DFT results

## silver tantalate (AgTaO3) (space group R-3c), (11-20)-oriented surface, t_film = 5.5 Å
LDA results
EA: 3.84 eV

## Sb2SeTe2 (space group R3m), sheet, 3-layer slab
r2SCAN+D4 results
remark: doubtful: the gap is so narrow that the bands may be crossed or inverted
computed bandgap: 0.14 eV
measured: bulk Sb2SeTe2 (alloy, R-3m): band gap 0.24 eV (300 K, infrared transmission)

## zinc metasilicate (ZnSiO3) (space group R32), gallium incorporated on the silicon sublattice (Ga_Si), 1 out of 8
PBEsol results
lattice parameter along the a axis: 4.933 Å
length of lattice vector c: 12.88 Å
average bond length at the dopant site (6 nearest neighbors): 1.990 Å
ΔV_atom/V_atom: 1.502 %

## NbW2MoS8 (space group P-6m2), neutral sulfur vacancy (V_S) (site 3 of 4), 36 atoms per supercell, pure elements as reference
LDA results
remark: doubtful: it includes the strain energy of another functional's geometry
formation energy: 3.89 eV

## HfZr2N3(0 0 1) surface (space group I4/mmm), t_film = 6.9 Å
LDA results
remark: doubtful: it includes the strain energy of another functional's geometry
surface energy γ: 1.90 J m⁻²

## zinc orthosilicate phase II(1 1 0) surface, t_film = 7.5 Å
PBEsol results
surface energy γ: 1.01 J m⁻²

## Sb3AsP3I3, sheet
PBE results
mixing energy relative to isostructural As4P3I3 and Sb4P3I3 sheets: -6.656 meV per atom

## ordered MoTe0.5S1.5, sheet
PBEsol results
average electron effective mass: 0.62 m0